formula, space group, case, theory, remark, result, experimental value
AlB2-type NbB2, P6/mmm, +1.2% biaxial strain in the (10-10) plane, r2SCAN meta-GGA, -, lattice constant c 3.359 Å; density 6.749 g/cm³; mean distance to the nearest neighbour 2.003 Å; shortest distance from B to its first shell of neighbours 1.781 Å; longest distance from B to its first shell of neighbours 1.805 Å; strain normal to the (10-10) plane -0.583 %, "unstrained NbB2 (AlB2 type, P6/mmm): a = 3.086, c = 3.318 Å; unstrained NbB2 (hexagonal, P6/mmm): density = 6.97 g/cm³"
SmScSi, "I4/mmm, tetragonal", +2.4% (100) biaxial strain, GGA-PBEsol, -, lattice constant c 16.05 Å; density 5.101 g/cm³; mean distance to the nearest neighbour 2.949 Å; shortest distance from Sm to its first shell of neighbours 3.147 Å; longest distance from Sm to its first shell of neighbours 3.825 Å; strain normal to the (100) plane -1.587 %, "unstrained SmScSi (I4/mmm): a = 4.255, c = 15.56 Å (diffraction)"
AlBSb2, "R3m, rhombohedral", +2.25% (10-10) biaxial strain, r2SCAN meta-GGA, -, lattice constant c 41.32 Å; density 4.763 g/cm³; mean distance to the nearest neighbour 2.434 Å; shortest distance from Sb to its first shell of neighbours 2.310 Å; longest distance from Sb to its first shell of neighbours 2.739 Å; strain normal to the (10-10) plane -1.125 %, -
HF3, "P2_1/m, monoclinic", -, rev-vdW-DF2, -, lattice constant c 8.602 Å; β of the conventional cell 95.72 °; mean distance from the F site to its first shell of neighbours 1.272 Å, -
tetragonal trilead tetraoxide, -, -1% (100) biaxial strain, r2SCAN meta-GGA, -, lattice constant c 6.579 Å; density 8.683 g/cm³; mean distance to the nearest neighbour 2.193 Å; shortest distance from Pb to its first shell of neighbours 2.159 Å; longest distance from Pb to its first shell of neighbours 2.341 Å; strain normal to the (100) plane 1.594 %, "unstrained Pb3O4 (P42/mbc): a = 8.788, c = 6.551 Å; unstrained Pb3O4 (minium, P42/mbc): density = 8.92 g/cm³"
Au7Pt, "I4/mmm, tetragonal", -, r2SCAN meta-GGA, doubtful, lattice constant c 15.96 Å, -
rhombohedral perovskite lanthanum aluminium oxide, -, +2% (10-10) biaxial strain, HSE06 hybrid DFT, -, lattice constant c 13.32 Å; density 6.395 g/cm³; mean distance to the nearest neighbour 2.029 Å; shortest distance from O to its first shell of neighbours 1.899 Å; longest distance from O to its first shell of neighbours 1.935 Å; strain normal to the (10-10) plane -1.386 %, "unstrained LaAlO3 (pseudocubic perovskite, R-3c): density = 6.51 g/cm³ (single crystal, 298 K); unstrained LaAlO3 (trigonal perovskite, R-3c): a = 5.365, c = 13.112 Å (single crystal)"
BiSH, "P3m1, trigonal", -, r²SCAN+D3(BJ), doubtful, lattice constant c 4.221 Å, -